With HSE06+D3, we obtain for TaS2IBr (P-1) a volume per atom of 27 Å^3/atom. With r²SCAN, we obtain for TiV2CN2 (P-3m1) a volume per atom of 9 Å^3/atom. Calculations on MgGeP2 (P-4m2) (-1.5% uniaxial strain along [100]) with HSE03 yield a volume per atom of 22 Å^3/atom. Calculations on Sc6Sn2C (Fm-3m) with GGA-PBEsol yield a volume per atom of 20 Å^3/atom. Calculations on Ca3Cu2Ga (P4/mmm) with HSE06 yield a volume per atom of 24 Å^3/atom. With r²SCAN, we obtain for In2AlGaTe6 (P1) a volume per atom of 35 Å^3/atom. With HSE06, we obtain for CuAlSnSe4 (I-4) a volume per atom of 25 Å^3/atom. Calculations on B2 IrAl (Pm-3m) (-1.5% [001] uniaxial strain) with revTPSS yield a volume per atom of 13 Å^3/atom. Calculations on Ba3Fe2PbO9 (P-3m1) with r²SCAN (remark: not the ground state) yield a volume per atom of 13 Å^3/atom. Calculations on LaEuPd6Au4 (Immm) with GGA-PBEsol yield a volume per atom of 19 Å^3/atom. With HSE06, we obtain for IrGe (P213) a volume per atom of 14 Å^3/atom. As measured, IrGe (Pnma) has a volume of 15.37 Å³/atom (diffraction). Calculations on Hf2Co4AgAu (I4/mmm) with MS-B86bl yield a volume per atom of 14 Å^3/atom. With rMS-RPBEl, we obtain for PtTe5 (P2/m) a volume per atom of 30 Å^3/atom. Calculations on Ti3Mo2Pt (P4/mmm) with EAM (force field) yield a volume per atom of 16 Å^3/atom. With PET-OMat-S (machine-learned potential), we obtain for half-Heusler MnCoTe a volume per atom of 17 Å^3/atom. With HSE06, we obtain for RhAu3 (Pm-3m) a volume per atom of 17 Å^3/atom. Calculations on Cd2HfO4 (C2/m) with GGA-PBEsol yield a volume per atom of 13 Å^3/atom. With EAM (force field), we obtain for B2 PtAl (Pm-3m) a volume per atom of 15 Å^3/atom. Calculations on Rb3ScBr6 (R-3) with LDA yield a volume per atom of 35 Å^3/atom. Calculations on aluminum selenide (Cc) with HSE06 yield a volume per atom of 25 Å^3/atom. Experimentally, it has a volume of 24.63 Å³/atom (diffraction). Calculations on MgMo2O4 (Fd-3m) with PET-MAD-S 1.6 (machine-learned potential) yield a volume per atom of 11 Å^3/atom. With rVV10, we obtain for Ge2S3 (R-3) a volume per atom of 22 Å^3/atom. With r²SCAN, we obtain for Fe2SnPb (Imm2) a volume per atom of 19 Å^3/atom. Calculations on tetragonal SrTiO3 (I4/mcm) with rigid-ion Morse (force field) (remark: doubtful) yield a volume per atom of 12 Å^3/atom. Experimentally, it has a volume of 11.84 Å³/atom (diffraction).